First-principles data

When Ge3Si11 in I-4m2 is calculated with PET-OMat-S (machine-learned potential) (remark: without LO-TO splitting), the maximum zone-center phonon frequency (no LO-TO splitting) is 495 1/cm. We ran PET-OMAD-S (machine-learned potential) on zinc-blende GaN in F-43m (+2.4% biaxial strain in the (110) plane) and found that its atomic volume is 11.8 A^3/atom. As measured, unstrained GaN (P63mc) has a volume of 11.52 Å³/atom (diffraction).